CaMg2Bi2 (P-3m1), +1% biaxial strain in the (0001) plane; DFT (r2SCAN); cell volume per atom: 30.6 A^3/atom; vs observed: unstrained CaMg2Bi2 (P-3m1): volume 29.76 Å³/atom (diffraction)
AgZrTeSe (R3m, #160); DFT-PBEsol; cell volume per atom: 22.8 A^3/atom
Ag₃Ni₄Ca₂ (Cmcm, #63); DFT-PBE; cell volume per atom: 17.9 A^3/atom
L12 Rh₃V, uniaxial strain ∥ [001]: +2.4%; MACE-MPA-0 (machine-learned potential); cell volume per atom: 14.1 A^3/atom; vs observed: unstrained Rh3V (Pm-3m): volume 13.66 Å³/atom (diffraction)
Ta3TiSi8 (C222), +1.2% uniaxial strain along [010]; WC; cell volume per atom: 14.3 A^3/atom
AlInO₃ (R3, #146), under biaxial strain of -1% in the (0001) plane; DFT-PBEsol; cell volume per atom: 11.1 A^3/atom
Al₂Ga₃InP₆ (P4̄m2, #115), under biaxial strain of -3% in the (110) plane; PET-OMat-S (machine-learned potential); cell volume per atom: 21.0 A^3/atom
CeCoSi (P4/nmm); DFT-PBEsol; cell volume per atom: 17.4 A^3/atom
Sc2TaVO8 (I-4); r2SCAN+D3(BJ); cell volume per atom: 10.6 A^3/atom
ScGa3B3 (R3m); DFT-PBEsol (remark: doubtful); cell volume per atom: 16.3 A^3/atom
CuGaO2 (Pna21), -0.5% biaxial strain in the (100) plane; DFT-PBEsol; cell volume per atom: 11.6 A^3/atom; vs observed: unstrained CuGaO2 (Pna21): volume 11.90 Å³/atom (293 K, diffraction)
ordered Zr₀.₇₅Hf₀.₂₅O₂ (P4̄m2, #115), under biaxial strain of +3% in the (110) plane; DFT-PBEsol; cell volume per atom: 11.5 A^3/atom
ZnSe (P6₃/mmc, #194); DFT-PBE; cell volume per atom: 19.5 A^3/atom; vs observed: ZnSe (F-43m): volume 22.76 Å³/atom (diffraction)
WTi (Pm3̄m, #221), uniaxial strain ∥ [111]: +1.2%; DFT (r2SCAN); cell volume per atom: 16.0 A^3/atom
Al₅Cu₃ (Pm, #6), uniaxial strain ∥ [100]: +1%; DFT-PBE; cell volume per atom: 14.5 A^3/atom
Pt₃Co₃FeMn (P4mm, #99); DFT-PBEsol; cell volume per atom: 12.6 A^3/atom
TaSiC₂ (Pm, #6); CHGNet 0.3.0 (machine-learned potential); cell volume per atom: 12.2 A^3/atom
CrLaTeO₆ (P3̄1c, #163); DFT (r2SCAN); cell volume per atom: 13.4 A^3/atom
InGa3Al2P2As4 (P1), P1 order with 43% unlike pairs; DFT-PBEsol; cell volume per atom: 22.7 A^3/atom
ordered NiGe₀.₃₇₅Si₀.₆₂₅ (Cm, #8), uniaxial strain ∥ [010]: -1.6%; DFT-PBEsol; cell volume per atom: 12.3 A^3/atom
Ca3BPO3 (P63/mmc); SevenNet-0 (machine-learned potential); cell volume per atom: 16.7 A^3/atom
InCo₂Sb (P2₁, #4), uniaxial strain ∥ [001]: +0.75%; PET-MAD-S 1.6 (machine-learned potential); cell volume per atom: 15.3 A^3/atom
MoTa (Cmmm, #65), under biaxial strain of +0.75% in the (100) plane; DFT-PBE; cell volume per atom: 17.1 A^3/atom
O1-NiO2 (P-3m1); LDA+U; cell volume per atom: 9.0 A^3/atom